- NbNi in P4/mmm: DFT-PBEsol elastic Debye temperature 346.2 K
- Ga2AlN2P in Imm2: DFT-PBEsol elastic Debye temperature 574.9 K
- vanadium niobium germanide (VNbGe4) in C2/m: DFT-PBEsol elastic Debye temperature 510.6 K
- strontium copper oxide (Sr2CuO3) in Immm: DFT-r2SCAN elastic Debye temperature 452.6 K; vs expt.: Debye temperature 441 K (calorimetric, relaxation calorimetry)
- ordered Ga0.75Al0.25As0.5Sb0.5 in Cmm2: PET-OMAD-S (machine-learned potential) elastic Debye temperature 282.9 K
- strontium calcium phosphide (SrCa2P2) in P-3m1: DFT (LDA) elastic Debye temperature 327.9 K
- HfZrCO in P4/mmm: DFT-PBEsol elastic Debye temperature 522.9 K
- PbSn3Te2Se2 in Cmmm: MACE-MPA-0 (machine-learned potential) elastic Debye temperature 183.8 K
- sodium thallium sulfide (NaTlS) in P3m1: DFT-PBEsol elastic Debye temperature 135.2 K
- Ba2CuPdGe6 in Amm2: DFT-PBEsol elastic Debye temperature 297.8 K
- Al2Co in P4/mmm: EAM (force field) elastic Debye temperature 375.8 K
- Zr2CO in R-3m: DFT-PBEsol elastic Debye temperature 593.7 K